* NaMoO2(PO4) (P21/c): HSE calculated electronic band gap 4.17 eV
* Ba7Au4O (C2/m): HSE calculated electronic band gap 0.00 eV
* AmKAsS4 (P21/m): HSE calculated electronic band gap 0.93 eV
* NaC3H2O3N3·H2O (P-1): HSE calculated electronic band gap 6.17 eV [measured: optical gap = 5.06 eV (powder, UV/Vis absorption edge)]
* C13H11FO4 (P-1): HSE calculated electronic band gap 3.62 eV
* Sn2Au2Sr (I4/mmm): r²SCAN calculated electronic band gap 0.00 eV
* CaAuAl (Pnma): r²SCAN calculated electronic band gap 0.00 eV
* HgPb2O2BrCl (Cm): HSE calculated electronic band gap 3.25 eV
* ZnNiTiO4 (Imma): r2SCAN+U calculated electronic band gap 1.94 eV
* Cd2EuSb2 (P-3m1): HSE calculated electronic band gap 0.35 eV [measured: band gap = 0.52 eV (4 K, infrared transmission edge)]
* PbNa (I41/acd): HSE calculated electronic band gap 0.27 eV
* TaScCa2N4 (P2/m): HSE calculated electronic band gap 0.83 eV